DFT results

Compound & Space group & System & Method & Remark & Result & lab value \\
\hline
AgCu6Si & P-6m2 & - & r2SCAN+rVV10 & doubtful: it includes the strain energy of another functional's geometry & energy of formation 0.02 eV/atom & - \\
AlInGa2N2As2 & Pm & +4.5% biaxial strain in the (001) plane & r2SCAN+SOC & - & volume 18.3 Å³/atom & - \\
Nb2Ru & I4/mcm & - & HISS & - & density of states within about 0.2 eV of the Fermi level 0.614 states/eV per atom & - \\
GdCo2Si2 & I4/mmm & - & r2SCAN & - & net moment 0.00 μB/atom & - \\
Co3NiAl4 & Im-3m & - & PBEsol & without LO-TO splitting & top optical phonon 386 cm-1 & - \\
HgV2O6 (mercury(II) metavanadate) & C2/m & - & PBEsol & doubtful & hole mass (harmonic mean over directions) 3.993 m_e & - \\
Ag2HgGeS2Te2 & Fmm2 & on the lattice of Ag2HgSnS2Te2 & HSE12+SOC & doubtful & calculated band gap 0.59 eV & - \\
hexagonal barium dibromide & - & - & HSE06 & - & calculated smallest direct gap 4.995 eV & - \\
CuMgZnAlS4 & I-4 & - & r2SCAN+D3(BJ)-ATM & - & volume 19.5 Å³/atom & - \\
Co8SiGe3 & Pm-3m & - & PBEsol & - & density of states within about 0.4 eV of the Fermi level 1.565 states/eV per atom; highest zone-centre vibration of the computed cell 420.0 cm⁻¹; energy of mixing from Co2Si and Co2Ge in the Fm-3m structure -0.751 meV/atom & - \\
CrVO4-type GaPO4 & Cmcm & on the lattice of AlPO4 & LDA & - & calculated band gap 3.62 eV & unstrained GaPO4 (P3121): band gap 7.1 eV \\
Cu2PtNiAl2 & P4mm & - & r2SCAN & - & volume 12.7 Å³/atom & - \\
Zn2SiO4 & I-42m & - & MACE-MPA-0 (machine-learned potential) & without LO-TO splitting & top optical phonon 855 cm-1 & - \\
YGa2Ge2 & I4/mmm & - & PET-OMAD-S (machine-learned potential) & - & lowest optical phonon at the zone centre (negative if imaginary) -44.03 cm⁻¹ & - \\
Ga2PN & P4/mmm & +2.4% biaxial strain in the (001) plane, other dimensions held & PET-OMAD-S (machine-learned potential) & - & lowest optical phonon at the zone centre (negative if imaginary) -264.7 cm⁻¹ & - \\
Ti3Te & P63/mmc & - & HSE12s & - & calculated band gap 0.00 eV & - \\
LiO4Cl & I-42m & - & OFR2 & doubtful & hole mass (harmonic mean over directions) 4.401 m_e & - \\
ZrZn2Si & P4/mmm & - & PBEsol & - & energy of formation -0.45 eV/atom & - \\
ZnSiN2 & R-3m & +1% uniaxial strain along [0001] & PBEsol & - & calculated band gap 2.24 eV & - \\
Ta6Zn2AlIn3 & I4mm & - & OFR2 & - & volume 17.4 Å³/atom & - \\
MgTiF6 (magnesium fluorotitanate) & C2/m & - & rev-vdW-DF2 & - & calculated smallest direct gap 4.585 eV & - \\
In4BAs2PSb2 & Cm & -0.8% biaxial strain in the (001) plane & HSE12s+SOC & - & calculated band gap 0.39 eV & - \\
10H-carborundum & P3m1 & +0.5% uniaxial strain along [0001] & HSE06 & - & calculated band gap 2.91 eV & unstrained SiC (phase not stated): band gap 2.3 eV (298 K, one of two polymorphs) \\
MgBeSn2P2As2 & P1 & +3% biaxial strain in the (001) plane & PET-OMat-S (machine-learned potential) & without LO-TO splitting & top optical phonon 488 cm-1 & - \\